DFT results

When orthorhombic GaAl5As6 (No. 25) is calculated with DFT-LDA, the E_f is -0.47 eV per atom.
When orthorhombic HfGeTe4 (No. 36) is calculated with DFT-LDA (remark: doubtful: it includes the strain energy of another functional's geometry), the E_f is -0.46 eV per atom.
We ran DFT (PBEsol) on alpha-cristobalite GeO2 (remark: doubtful: it includes the strain energy of another functional's geometry) and found that its E_f is -1.52 eV per atom. In experiments on GeO2 (amorphous), the formation enthalpy is -128.4 kcal/mol (298 K).
When Y4MgZnSe8 (F-43m) is calculated with DFT (PBE), the E_f is -1.63 eV per atom.
We ran PBEsol+D3 on a nanosheet of trigonal TlGaSSe (No. 156) (1L) (remark: doubtful: it includes the strain energy of another functional's geometry) and found that its E_f is -0.31 eV per atom.
When rhombohedral Al2TeSe (No. 160) is calculated with PBEsol+D3(BJ) (remark: doubtful: it includes the strain energy of another functional's geometry), the E_f is -0.37 eV per atom.
When trigonal Al6CoNi2 (No. 162) is calculated with AM05 (remark: doubtful: it includes the strain energy of another functional's geometry), the E_f is -0.25 eV per atom.
We ran PBEsol+D3(BJ) on monoclinic InAlO3 (No. 12) (remark: doubtful: it includes the strain energy of another functional's geometry) and found that its E_f is -2.38 eV per atom.
We ran PET-OMat-S (machine-learned potential) on hexagonal Sr6AlGaN6 (No. 174) and found that its E_f is -0.77 eV per atom.
We ran revTPSS on SnS (Pnma) (remark: doubtful: it includes the strain energy of another functional's geometry) and found that its E_f is -0.54 eV per atom. Experimentally, it has a formation enthalpy of -110 kJ/mol (298 K, thermochemical tables).
We ran PBE+D3(BJ) on a nanosheet of 3R-WS2 (No. 160) (1L) and found that its E_f is -0.87 eV per atom.
When δ′-NbN (P63/mmc) is calculated with MACE-MPA-0 (machine-learned potential), the E_f is -1.11 eV per atom. In experiments on NbN (phase not stated), the formation enthalpy is -56.2 kcal/mol (298 K).
When hexagonal NbO2 (No. 194) is calculated with DFT-LDA, the E_f is -2.65 eV per atom. In experiments on NbO2 (I41/a), the formation enthalpy is -796.2 kJ/mol (298 K).
We ran LAK on rhombohedral Pb2SSe (No. 166) (remark: doubtful: it includes the strain energy of another functional's geometry) and found that its E_f is -0.70 eV per atom.
We ran MACE-MPA-0 (machine-learned potential) on L21 Co2FeSi and found that its E_f is -0.35 eV per atom. In the lab, it shows a formation enthalpy of -154 kJ/mol, or -0.398 eV/atom (powder, 298 K, high-temperature direct synthesis calorimetry).
When tetragonal PdPt5Ga2 (No. 139) is calculated with MACE-MPA-0 (machine-learned potential), the E_f is -0.45 eV per atom.
We ran BLYP on a nanosheet of HfSnN2Cl2 and found that its E_f is -0.94 eV per atom.
We ran DFT (PBE) on orthorhombic Co2Ni2HfZrSi4 (No. 21) (remark: doubtful: it includes the strain energy of another functional's geometry) and found that its E_f is -0.74 eV per atom.
When Bi4Se3S2Te (Cm) is calculated with PET-OMat-S+D3(BJ) (machine-learned potential), the E_f is -0.36 eV per atom.
We ran revPBE on CoPtGeSi (P21) (remark: doubtful: it includes the strain energy of another functional's geometry) and found that its E_f is -0.27 eV per atom.
We ran PBE+D3(BJ) on a nanosheet of monoclinic Sn2SSe3 (No. 8) (1L) and found that its E_f is -0.31 eV per atom.
We ran vdW-DF-C09 on cubic CaSn3Se4 (No. 221) and found that its E_f is -0.96 eV per atom.
When tetragonal Na4SSe (No. 123) is calculated with PBE+D3(BJ) (remark: doubtful: it includes the strain energy of another functional's geometry), the E_f is -1.14 eV per atom.
We ran r2SCAN meta-GGA on rhombohedral Li2TaNbO6 (No. 146) and found that its E_f is -2.87 eV per atom.